Q: What does r²SCAN+U and HSE06 give for SrZnMnF6 [P312]?
A: The electronic dielectric constant is 2.10, the vibrational part of the static dielectric constant is 5.41, the RI is 1.45, the birefringence Δn is 0.025, the electronic zero-frequency reflectivity R(0) is 0.034 and the high-frequency polarizability α_∞ is 8.50 Å³ per formula unit.

Q: What does r2SCAN meta-GGA give for SrO2 [I4/mmm]?
A: The electronic dielectric constant is 3.10, the vibrational part of the static dielectric constant is 9.17, the RI is 1.76, the birefringence Δn is 0.082, the electronic zero-frequency reflectivity R(0) is 0.076 and the high-frequency polarizability α_∞ is 4.11 Å³ per formula unit.

Q: What does HSE06 hybrid DFT give for YAu2(SO4)4 [C2/m]?
A: The electronic dielectric constant is 3.04, the RI is 1.74, the birefringence Δn is 0.299, the electronic zero-frequency reflectivity R(0) is 0.073 and the high-frequency polarizability α_∞ is 30.8 Å³ per formula unit.

Task: estimate the r²SCAN and HSE06 result for Y5Nb2O12 [C2/m].
Answer: electronic dielectric constant 4.74, vibrational part of the static dielectric constant 12.6, RI 2.18, birefringence Δn 0.571, electronic zero-frequency reflectivity R(0) 0.137 and high-frequency polarizability α_∞ 33.8 Å³ per formula unit

Task: estimate the HSE06 hybrid DFT result for Ag5ScF8 [C2].
Answer: electronic dielectric constant 2.85, RI 1.69, birefringence Δn 0.051, electronic zero-frequency reflectivity R(0) 0.066 and high-frequency polarizability α_∞ 18.6 Å³ per formula unit

Task: estimate the r²SCAN+U and HSE06 result for CoTiF6 [R-3].
Answer: electronic dielectric constant 2.47, vibrational part of the static dielectric constant 4.63, RI 1.57, birefringence Δn 0.013, electronic zero-frequency reflectivity R(0) 0.049 and high-frequency polarizability α_∞ 8.21 Å³ per formula unit

Q: What does r²SCAN and HSE06 give for CuMoO3F2 [P2_1/m]?
A: The electronic dielectric constant is 3.79, the vibrational part of the static dielectric constant is 22.0, the RI is 1.95, the birefringence Δn is 0.311, the electronic zero-frequency reflectivity R(0) is 0.103 and the high-frequency polarizability α_∞ is 10.2 Å³ per formula unit.

Q: What does r2SCAN meta-GGA give for Ca3Al3N5 [P-1]?
A: The electronic dielectric constant is 4.80, the vibrational part of the static dielectric constant is 11.4, the RI is 2.19, the birefringence Δn is 0.038, the electronic zero-frequency reflectivity R(0) is 0.139 and the high-frequency polarizability α_∞ is 19.4 Å³ per formula unit.

Task: estimate the r²SCAN and r²SCAN+rVV10 result for Cs2SeCl6 [Fm-3m].
Answer: electronic dielectric constant 3.41, vibrational part of the static dielectric constant 3.06, RI 1.85, birefringence Δn 0.000, electronic zero-frequency reflectivity R(0) 0.088 and high-frequency polarizability α_∞ 28.3 Å³ per formula unit

Task: estimate the HSE06 hybrid DFT result for wurtzite LaN [P6_3mc].
Answer: electronic dielectric constant 5.97, RI 2.44, birefringence Δn 0.005, electronic zero-frequency reflectivity R(0) 0.176 and high-frequency polarizability α_∞ 6.53 Å³ per formula unit

Task: estimate the r2SCAN meta-GGA result for InGa2N3 [Cc].
Answer: electronic dielectric constant 6.37, vibrational part of the static dielectric constant 4.91, RI 2.52, birefringence Δn 0.018, electronic zero-frequency reflectivity R(0) 0.187 and high-frequency polarizability α_∞ 11.6 Å³ per formula unit
When InGa2N3 (alloy, P63mc) is measured, the electronic permittivity is 5.48 (film, NIR-UV spectroscopic ellipsometry).

Task: estimate the r²SCAN and r²SCAN+rVV10 result for Rb2CuVS4 [Fddd].
Answer: electronic dielectric constant 4.53, vibrational part of the static dielectric constant 2.41, RI 2.13, birefringence Δn 0.479, electronic zero-frequency reflectivity R(0) 0.130 and high-frequency polarizability α_∞ 26.7 Å³ per formula unit